DFT results

| compound | symmetry | case | functional | result | measured |
|---|---|---|---|---|---|
| K$_{2}$NaCl$_{3}$ | P$\bar{3}$m1, #164 | under biaxial strain of +1.5% in the (0001) plane, other dimensions fixed | MACE-MPA-0 (machine-learned potential) | total energy per atom referenced to zero strain 1.568 meV atom⁻¹; mean biaxial stress (tension positive) 0.554 GPa | - |
| Li$_{2}$ZnTiH$_{8}$ | P$\bar{1}$, #2 | external pressure of 15 GPa | DFT-PBEsol | calculated density 3.094 g/cm³; average nearest-neighbor distance ⟨d$_{NN}$⟩ 1.731 Å; minimum first-shell coordination distance d$_{min}$ of Li 1.747 Å; largest Li–ligand distance in the first coordination shell 2.000 Å; (V − V$_{0}$)/V$_{0}$ -26.11 % | - |
| InOF | Fddd, #70 | - | DFT-PBE | atomic volume 13.0 Å^3/atom | volume = 12.48 Å³/atom (diffraction) |
| Li4Cl3Br | C2/m | +3% biaxial strain in the (001) plane, other dimensions held | HSE06@PBE | calculated energy band gap 6.54 eV | - |
| PbCd$_{5}$Se$_{6}$ | P3m1, #156 | - | DFT-PBE | a 4.410 Å; c 22.38 Å; calculated density 5.475 g/cm³; average nearest-neighbor distance ⟨d$_{NN}$⟩ 2.707 Å | - |
| CoNi$_{3}$Ge$_{2}$Si$_{2}$ | Pm, #6 | - | PET-OMat-S (machine-learned potential) | lowest q = 0 optical phonon frequency ν$_{opt}$ (minus sign if imaginary) 124.6 cm⁻¹ | - |
| Zr$_{3}$Nb$_{2}$WN$_{6}$ | Cmmm, #65 | at the lattice parameters of Ti$_{3}$Nb$_{2}$WN$_{6}$ | DFT-r2SCAN | N(E) within ~0.4 eV of E$_{F}$ 0.381 states/eV per atom | - |
| ordered AlP$_{0.5}$Sb$_{0.5}$ | R3m, #160 | - | DFT-PBEsol | a 4.106 Å; c 20.25 Å; calculated density 3.484 g/cm³; average nearest-neighbor distance ⟨d$_{NN}$⟩ 2.450 Å | - |